Calculated properties

r2SCAN meta-GGA run on 4H-zinc sulfide, ε_biax = +1.5% in the (0001) plane finished: length of lattice vector a = 3.865 angstrom, lattice parameter c = 12.36 angstrom, crystallographic density Dx = 4.048 g/cm^3, mean nearest-neighbour (NN) spacing = 2.339 angstrom, shortest Zn nearest-neighbour distance = 2.337 angstrom, d_max from Zn to its first coordination shell = 2.355 angstrom [observed: unstrained ZnS (4H, P63mc): a = 3.82, c = 12.48 Å; unstrained ZnS (hexagonal, P63mc): density = 4.087 g/cm³ (298 K)]
r2SCAN meta-GGA run on Ge3Hf3N8 (P-6, No. 174) finished: volume = 14.6 Å3/atom
DFT (PBEsol) run on CdZnSSe (R3m) finished: formation energy per atom = -0.62 eV per atom
DFT (PBE) run on PtSi2Ti (Pmn2_1, No. 31), ε_biax = -1% in the (100) plane finished: d_max from Ti to its first coordination shell = 3.104 angstrom, out-of-plane strain normal to (100) = 1.153 %
r2SCAN+D3(BJ)-ATM run on ZrTi3O8 (Cmmm), +4.5% shear strain between [100] and [010] finished: average electron effective mass = 1.03 m0
AM05 run on ThSbSe (P4/nmm) (remark: doubtful) finished: DOS near EF (about ±0.2 eV) = 0.430 states/eV per atom
DFT-LDA run on ordered Ga0.25Al0.75N (P-43m, No. 215), under 16 GPa pressure (remark: without LO-TO splitting) finished: highest-frequency Γ mode without LO–TO splitting = 776 cm^-1
HSE06 hybrid DFT run on monoclinic Cu2GeS3 (Cc) finished: computed direct gap Eg,dir = 0.947 eV [observed: band gap = 1.59 eV (exciton photoluminescence)]